First-principles data

At the HSE06+D3 level, C₄H₆I₂N₂Zn (No. 63) (P = 4 GPa) shows a lattice parameter a of 8.020 Å, a b of 10.26 Å, a c of 10.05 Å, a crystallographic density Dx of 3.224 g/cm3, an average distance from each atom to its closest neighbor of 1.350 Å and a smallest first-neighbour distance of nitrogen of 1.147 Å. In experiments on C4H6I2N2Zn (Cmcm), a = 8.705, b = 11.391, c = 10.512 Å (220 K, diffraction, on the paper's own axes).

According to HSE06, ZrAg₂Rb₂Se₄ (No. 21) (P = 2 GPa) has a lattice parameter a of 6.164 Å, a b of 13.63 Å, a c of 6.148 Å, a crystallographic density Dx of 5.105 g/cm3, an average distance from each atom to its closest neighbor of 2.784 Å and a smallest first-neighbour distance of selenium of 2.534 Å.